DFT results

Within PBE, Ge3La5 [P6_3/mcm, No. 193] is found to have a unit cell dimension a of 9.035 angstrom and a c of 6.931 angstrom. Experiment gives it a = 8.96, c = 6.8 Å (hexagonal). NbN [Fm-3m] was studied in vdW-DF-cx, where its elastic stiffness constant C33 equals 736 GPa, its elastic stiffness constant C44 equals 75.6 GPa and its elastic stiffness constant C66 equals 75.6 GPa. Experiment gives it a C44 of 117 GPa (295 K, neutron scattering). Within PBE0, CaPtO3 [Cmcm] is found to have a calculated Eg of 3.9 eV. cubic perovskite potassium metaniobate was studied in RPBE, where its elastic stiffness constant C33 equals 350 GPa, its elastic stiffness constant C44 equals 91.9 GPa and its elastic stiffness constant C66 equals 91.9 GPa. When it is measured, the C44 is 90 GPa (cubic, high-temperature cubic phase). Within SCAN, scheelite-type barium molybdate(VI) [I4_1/a, No. 88] (remark: without LO-TO splitting) is found to have a highest Γ-point phonon frequency of 907 cm⁻¹. Experimentally, it has a highest zone-centre phonon of 892 cm⁻¹ (spontaneous Raman). Within optB86b-vdW, calcite-type gallium orthoborate is found to have a volume per atom of 9 Å3/atom. Experiment gives it a volume of 8.53 Å³/atom (100 K, diffraction). smithsonite (zinc(II) carbonate) was studied in optB88-vdW, where its calculated Eg equals 3.7 eV. Within B3LYP, α-tetraphosphorus trisulfide (remark: it relaxed far from the starting structure) is found to have a unit cell dimension a of 18.312 angstrom, a b-axis lattice constant of 16.946 angstrom and a c of 24.574 angstrom. Measurements on it find a = 10.456, b = 9.548, c = 13.625 Å (diffraction, on the paper's own axes). Within PBEsol, FeB-type YPt [Pnma] is found to have a volume per atom of 21 Å3/atom. rock-salt europium sulphide was studied in rVV10, where its μ_spin(Eu) equals 6.69 μ_B. chalcopyrite AgFeSe2 was studied in HSE06, where its unit cell dimension a equals 5.967 angstrom and its c equals 11.073 angstrom. MgTa2O6 [P42/mnm] was studied in r²SCAN+rVV10, where its ΔHf equals -3.2 eV per atom.